{"compound": "w-boron nitride", "system": "+2.25% shear, axes [11-20] and [1-100]", "method": "optB88-vdW", "remark": "without LO-TO splitting", "highest zone-center phonon frequency [cm-1]": 1122, "experimental value": "unstrained BN (hexagonal, AA' stacking, P63/mmc): highest zone-centre phonon 1367 cm⁻¹ (infrared spectroscopy)"}
{"compound": "cubic nitrogen(IV) oxide", "space_group": "Im-3, cubic", "method": "DFT (LDA)", "lowest optical phonon at the zone centre (negative if imaginary) [cm⁻¹]": 76.16}
{"compound": "tetragonal Ti2Ni2BaO7", "space_group": "I4/mmm, tetragonal", "method": "DFT-HSE06", "remark": "not the ground state", "volume [Å³/atom]": 11.1}
{"compound": "rhombohedral CdMgO2", "space_group": "R-3m, rhombohedral", "method": "DFT-PBEsol", "static dielectric constant": 15.9}
{"compound": "hexagonal CdRbP", "space_group": "P6_3/mmc, hexagonal", "method": "PET-OMat-S (machine-learned potential)", "elastic constant C44 [GPa]": 11.59, "Poisson's ratio (Hill average)": 0.224, "longitudinal speed of sound in a polycrystal [km/s]": 3.563, "transverse speed of sound in a polycrystal [km/s]": 2.125, "elastic Debye temperature [K]": 222.5}
{"compound": "Pt2CoAl3", "space_group": "P4/mmm", "system": "-0.75% uniaxial strain along [110]", "method": "DFT-HSE06", "density of states within about 0.2 eV of the Fermi level [states/eV per atom]": 0.219, "energy relative to the unstrained cell [meV/atom]": 0.507, "uniaxial stress, positive in tension [GPa]": -1.384}
{"compound": "rhombohedral MgCs2C2O6", "space_group": "R-3m, rhombohedral", "method": "PBEsol0", "remark": "doubtful: it relaxed to a cell whose proportions differ from the given one's by over 8%", "volume [Å³/atom]": 15.3}
{"compound": "trigonal Al4P3As", "space_group": "P3m1, trigonal", "method": "PBEsol+D3(BJ)", "hole mass (harmonic mean over directions) [m_e]": 0.373, "shear modulus (Hill average) [GPa]": 42.03, "Young's modulus (Hill average) [GPa]": 108.7, "elastic constant C11 [GPa]": 150.3, "elastic constant C12 [GPa]": 63.46}
{"compound": "tetragonal Mo3TaW2", "space_group": "P4mm, tetragonal", "method": "DFT-PBEsol", "formation energy [eV/atom]": -0.08}
{"compound": "monoclinic TiTaSi4", "space_group": "C2/m, monoclinic", "system": "in the ZrTiSi4 lattice", "method": "HISS", "density of states within about 0.2 eV of the Fermi level [states/eV per atom]": 0.296}
{"compound": "tetragonal NiAu5", "space_group": "P4/mmm, tetragonal", "method": "PET-OMat-S (machine-learned potential)", "remark": "without LO-TO splitting", "highest zone-center phonon frequency [cm-1]": 202}
{"compound": "monoclinic ZnNaSO4F", "space_group": "C2/c, monoclinic", "method": "DFT-HSE06", "calculated smallest direct gap [eV]": 6.598}
{"compound": "rhombohedral W3Ti2", "space_group": "R-3m, rhombohedral", "system": "under biaxial strain of +3% in the (0001) plane, other dimensions fixed", "method": "MACE-MPA-0 (machine-learned potential)", "remark": "without LO-TO splitting", "highest zone-center phonon frequency [cm-1]": 253}
{"compound": "orthorhombic SiCN2", "space_group": "Pmn2_1, orthorhombic", "method": "HISS", "calculated band gap [eV]": 3.49}
{"compound": "hexagonal SnPbS2", "space_group": "P6_3mc, hexagonal", "system": "in the CdSnS2 lattice", "method": "rVV10", "lowest optical phonon at the zone centre (negative if imaginary) [cm⁻¹]": -46.27}
{"compound": "tetragonal AlIn5P6", "space_group": "P-4m2, tetragonal", "method": "DFT-PBEsol", "lowest optical phonon at the zone centre (negative if imaginary) [cm⁻¹]": 48.25}
{"compound": "Ti3N", "space_group": "Cmmm", "system": "on the lattice of Ti3O", "method": "DFT-HSE06", "density of states within about 0.2 eV of the Fermi level [states/eV per atom]": 0.393, "mean Fermi velocity [10⁵ m/s]": 4.217}
{"compound": "monoclinic Co2MgSr3O6", "space_group": "C2, monoclinic", "method": "r2SCAN+rVV10", "remark": "not the ground state", "volume [Å³/atom]": 15.0}
{"compound": "orthorhombic AuScO3", "space_group": "Cmmm, orthorhombic", "method": "MACE-MPA-0 (machine-learned potential)", "formation energy [eV/atom]": -1.90}
{"compound": "Sn3ZnSSe3", "space_group": "R3m", "method": "DFT-PBEsol", "volume [Å³/atom]": 24.0}
{"compound": "Li3AgI4", "space_group": "I-42m", "method": "LMBJ", "remark": "doubtful", "hole mass (harmonic mean over directions) [m_e]": 1.345}
{"compound": "SnSeTe", "space_group": "C2/m", "method": "PET-OMat-S (machine-learned potential)", "remark": "doubtful: it relaxed to a cell whose proportions differ from the given one's by over 8%; without LO-TO splitting", "highest zone-center phonon frequency [cm-1]": 205}
{"compound": "cubic GaMoTi2", "space_group": "Fm-3m, cubic", "method": "DFT-r2SCAN", "bulk modulus [GPa]": 162}
{"compound": "rhombohedral ReLi2Cl6", "space_group": "R-3, rhombohedral", "method": "DFT-PBEsol", "net magnetic moment [μB/atom]": 0.33}